{"compound": "Lu₂AsTe", "space_group": "R3m, rhombohedral", "method": "SCAN+rVV10", "formation energy [eV per atom]": -1.44}
{"compound": "PbGe8Si3", "space_group": "P3m1", "method": "r2SCAN", "V/N [Å3/atom]": 23.4}
{"compound": "lithium hydride (LiH)", "space_group": "R3m, rhombohedral", "method": "HSE06", "theoretical smallest valence-to-conduction band gap at the same k-point [eV]": 4.242}
{"compound": "VBiO₅", "space_group": "C2/c, monoclinic", "method": "r2SCAN", "V/N [Å3/atom]": 15.7}
{"compound": "Zr3Ni", "space_group": "P4/mmm", "method": "PBEsol+DMFT", "theoretical band gap [eV]": 0.00}
{"compound": "Sr2CuO3", "space_group": "Immm", "system": "+1% biaxial strain in the (010) plane", "method": "HSE06", "theoretical band gap [eV]": 0.00, "observed": "unstrained Sr2CuO3 (single-chain cuprate, Immm): band gap = 1.5 eV"}
{"compound": "Pb4SnS3TeSe", "space_group": "Imm2", "method": "PET-OMat-S (machine-learned potential)", "formation energy [eV per atom]": -0.47}
{"compound": "NaMoCl₆", "space_group": "R-3, rhombohedral", "method": "PET-OMat-S (machine-learned potential)", "lowest ω_opt(Γ) (< 0 if imaginary) [cm^-1]": 52.81}
{"compound": "SrCaMg4Si2Sn2", "space_group": "Amm2", "system": "on the lattice of SrCaMg4Ga2Sn2", "method": "PBEsol", "lowest ω_opt(Γ) (< 0 if imaginary) [cm^-1]": 63.62}
{"compound": "Ba₂TaNO₃", "space_group": "Cmcm, orthorhombic", "method": "OFR2", "formation energy [eV per atom]": -2.65}
{"compound": "YOsGe₃", "space_group": "I4mm, tetragonal", "method": "PBEsol", "electronic DOS in a window of about ±0.2 eV centered on the Fermi energy [states/eV per atom]": 0.344}
{"compound": "LuScAsTe", "space_group": "R3m, rhombohedral", "method": "OFR2", "theoretical band gap [eV]": 0.00}
{"compound": "Au₂Cu₂TiS₄", "space_group": "I-42m, tetragonal", "method": "HISS", "theoretical smallest valence-to-conduction band gap at the same k-point [eV]": 2.697}
{"compound": "SrTiNb₂O₈", "space_group": "C2/m, monoclinic", "method": "mBEEF", "V/N [Å3/atom]": 16.0}
{"compound": "InAl₂PAs₂", "space_group": "Imm2, orthorhombic", "system": "at 2 gigapascals", "method": "r2SCAN", "remark": "without LO-TO splitting", "top zone-centre optical mode [cm^-1]": 446}
{"compound": "CdHg4SeTe4", "space_group": "R3m", "system": "+4.5% biaxial strain in the (11-20) plane, other dimensions held", "method": "HSE12s", "theoretical band gap [eV]": 0.00}
{"compound": "Sc6NiPd2Zn3", "space_group": "Cmmm", "method": "PBEsol", "electronic DOS in a window of about ±0.4 eV centered on the Fermi energy [states/eV per atom]": 0.729, "VRH shear modulus G [GPa]": 44.11, "VRH Young's modulus [GPa]": 115.4, "ω_max(Γ) of the simulation cell [cm^-1]": 258.2, "alloy formation enthalpy from the P4/mmm parent compounds Sc₂PdZn and Sc₂NiZn [meV per atom]": 6.256, "Hill-averaged Poisson ratio": 0.308}
{"compound": "KAgZn₃S₂O₂", "space_group": "Cm, monoclinic", "method": "LDA", "remark": "doubtful", "m_h* (harmonic average over directions) [m_0]": 1.702}
{"compound": "AgZrZnSn", "space_group": "Pmmm, orthorhombic", "method": "PBEsol", "remark": "without LO-TO splitting", "top zone-centre optical mode [cm^-1]": 225}
{"compound": "Ge₅C₃", "space_group": "R3m, rhombohedral", "method": "r2SCAN", "formation energy [eV per atom]": 0.52}
{"compound": "TiCuSiP", "space_group": "P4/nmm, tetragonal", "method": "PET-OMAD-S (machine-learned potential)", "VRH shear modulus G [GPa]": 82.42, "VRH Young's modulus [GPa]": 206.2, "C11 [GPa]": 254.3, "C12 [GPa]": 114.4, "C13 [GPa]": 83.16, "C33 [GPa]": 191.2}
{"compound": "CsK₂TlCl₄", "space_group": "P2/m, monoclinic", "method": "HISS", "remark": "without LO-TO splitting", "top zone-centre optical mode [cm^-1]": 155}
{"compound": "T′-La2CuO4", "space_group": "I4/mmm", "system": "-0.75% biaxial strain in the (100) plane", "method": "r2SCAN", "lowest ω_opt(Γ) (< 0 if imaginary) [cm^-1]": 126.6}
{"compound": "GeCu2O4", "space_group": "Fddd", "system": "-1% biaxial strain in the (110) plane", "method": "HSE06", "V/N [Å3/atom]": 10.8}